| crystal | symmetry | system | method | result | experimental value |
|---|---|---|---|---|---|
| Hg₂AsI | R3m, #160 | - | PBE+D3(BJ) | min. optical phonon freq. at Γ (imag. as negative) 17.13 cm-1 | - |
| Ti₂CoAl₃(110) | P4mm, #99 | 4.1 Å thin film | PBEsol | average nearest-neighbor distance 2.510 Å; slab thickness between the outermost nuclei 2.828 Å; closest atom–atom distance 2.355 Å | - |
| Ge₃Sn₃Si₂ | Cm, #8 | - | SevenNet-l3i5 (machine-learned potential) | E_form 0.07 eV atom⁻¹ | - |
| cubic ZrN | - | neutral Zr vacancy (VZr), 32-site supercell, μ_N at the N-rich limit | r2SCAN | E_f -1.09 eV | - |
| zinc-blende SiGe(110) | - | 6.0 Å slab, dangling bonds saturated with H | PBEsol | calculated smallest valence-to-conduction band gap at the same k-point 1.452 eV | - |
| Ti₂AlAs | Imm2, #44 | - | PBE | lattice parameter a 3.432 Å; lattice constant b 7.949 Å; cell parameter along the c axis 4.916 Å; crystal density 4.894 g/cm^3; average nearest-neighbor distance 2.608 Å; closest atom–atom distance 2.599 Å | - |
| AlB₃N₂P₂(010) | Cm, #8 | 7.6 Å thin film | PBEsol | calculated energy gap 0.71 eV | - |
| Ta₂NbC₃(10-11) | P-62m, #189 | 7.5 Å thin film | PET-OMat-S (machine-learned potential) | surface energy σ 2.23 J/m2 | - |
| TaNbC2 | P-3m1 | - | r2SCAN+SOC | density of states within about 0.2 eV of the Fermi energy 0.388 states/eV per atom; ⟨vF⟩ 4.756 10⁵ m/s | - |
| Cd12S10TeSe | P1 | - | Stillinger-Weber (force field) | K0 59 GPa | - |
| GeS(11-20) | R3m, #160 | 11.3 Å thin film | PBE | valence band maximum below the vacuum level 5.16 eV | GeS (orthorhombic (GeS-type, Pnma)): ionisation energy 5.7 eV (photoemission) |
| HfSeTe | P3m1, #156 | ultrathin sheet, 5-layer | PBE+D3(BJ) | average nearest-neighbor distance 2.737 Å; thickness d from the bottommost to the topmost atom 28.93 Å; average interlayer distance d 6.387 Å | - |